## AlB2-type MnB2 (space group P6/mmm), compare: mixture
PBEsol results
V0 (PBEsol): 7.41 Å³ per atom
energy of formation ΔEf (GGA-PBEsol): -0.318 eV/atom
maximum local magnetic moment (PBEsol): 2.06 μB
observed: volume = 7.92 Å³/atom (diffraction), formation enthalpy = -63.3 kJ/mol, or -0.2187 eV/atom (298 K, solution calorimetry)

## lanthanum carbide (La2C) (space group #166), compare: elements
PBEsol results
V0 (PBEsol): 26.56 Å³ per atom
energy of formation ΔEf (GGA-PBEsol): -0.120 eV/atom

## zirconium copper antimonide (Zr2CuSb3) (space group #115), compare: mixture
PBEsol results
V0 (PBEsol): 21.40 Å³ per atom
energy of formation ΔEf (GGA-PBEsol): -0.517 eV/atom
observed: volume = 22.51 Å³/atom (diffraction)

## lanthanum cobalt germanide (LaCo5Ge3) (space group #63), compare: mixture
PBEsol results
V0 (PBEsol): 14.34 Å³ per atom
energy of formation ΔEf (GGA-PBEsol): -0.378 eV/atom
maximum local magnetic moment (PBEsol): 0.73 μB

## palmierite-type Ba3Nb2O8 (space group R-3m), compare: mixture
PBEsol results
V0 (PBEsol): 16.98 Å³ per atom
energy of formation ΔEf (GGA-PBEsol): -2.955 eV/atom
observed: volume = 17.29 Å³/atom (diffraction)